First-principles data

In3Cs3As2 in R-3m, no. 166, on the lattice of Cs3In3P2; DFT-HSE06; theoretical VBM–CBM gap: 0.00 eV
BiS in C2/m, no. 12, at 3 GPa; HSE06+D3(BJ); theoretical VBM–CBM gap: 0.00 eV
Hf3ZrO8 in I-42m, -2% biaxial strain in the (001) plane; DFT-PBEsol; theoretical VBM–CBM gap: 4.42 eV
AlIn2P2As in P3m1, no. 156, -1.6% biaxial strain in the (0001) plane; DFT-PBEsol; theoretical VBM–CBM gap: 0.53 eV
BiLuSr2O6 in C2/m, no. 12; HSEsol; theoretical VBM–CBM gap: 3.42 eV
C7H5Br2NO2 in P-1, no. 2; r2SCAN+D3(BJ); theoretical VBM–CBM gap: 2.90 eV
CuYBaS2Te in Cmcm, no. 63; SCAN0; theoretical VBM–CBM gap: 2.12 eV
SmSF in P4/nmm, no. 129, at 12 GPa; DFT-HSE06 (remark: doubtful); theoretical VBM–CBM gap: 0.97 eV; vs measured: SmSF (P4/nmm) at ambient pressure: band gap = 2.53 eV (optical absorption edge)
TlNaZn3O4 in Cm; DFT-HSE06; theoretical VBM–CBM gap: 3.20 eV
Au2ClF3 in C2, no. 5, C2 order with 38% unlike pairs; rVV10; theoretical VBM–CBM gap: 0.18 eV
GaInS3 in Cmc2_1, no. 36, +2.4% biaxial strain in the (010) plane; PBEsol+D3(BJ); theoretical VBM–CBM gap: 1.33 eV; vs measured: unstrained GaInS3 (P61): band gap = 2.73 eV (imaging spectroscopic ellipsometry)
MgCu5Sn in P4/mmm, on the lattice of MgPt5Sn; DFT-PBEsol; theoretical VBM–CBM gap: 0.00 eV
VLuPO in Pmma, no. 51, +2% biaxial strain in the (100) plane; HSEsol; theoretical VBM–CBM gap: 1.03 eV
Ga2CuIr2CrTi2 in P-4m2, no. 115, P-4m2 order with 100% unlike pairs; PBEsol+DMFT; theoretical VBM–CBM gap: 0.00 eV
GaAlPAs in Pmm2, +0.75% biaxial strain in the (100) plane; WC; theoretical VBM–CBM gap: 1.10 eV
Ga3N2As in R3, no. 146, at 4.5 GPa; DFT-HSE06; theoretical VBM–CBM gap: 0.65 eV
SnGeSeTe in Pm, no. 6, -3% biaxial strain in the (001) plane; r2SCAN+rVV10; theoretical VBM–CBM gap: 0.00 eV
C2ZnN2 in I-42d, no. 122; DFT (LDA); theoretical VBM–CBM gap: 5.39 eV
AuAlSe2 in I-42d; mTASK; theoretical VBM–CBM gap: 1.41 eV
B5N3PAs in Imm2, no. 44; DFT-HSE06; theoretical VBM–CBM gap: 1.31 eV
C6H9N5Pd in P-1, no. 2, at 8 GPa; HSE06+D3(BJ); theoretical VBM–CBM gap: 4.12 eV
PtCdSr3O6 in R-3c, no. 167; DFT-HSE06; theoretical VBM–CBM gap: 3.81 eV
AuAgMo16 in C2/m, no. 12, +1.6% uniaxial strain along [100]; HSE12; theoretical VBM–CBM gap: 0.00 eV
Zn3Hg2MgCaS7 in Cm, no. 8; DFT (LDA); theoretical VBM–CBM gap: 1.29 eV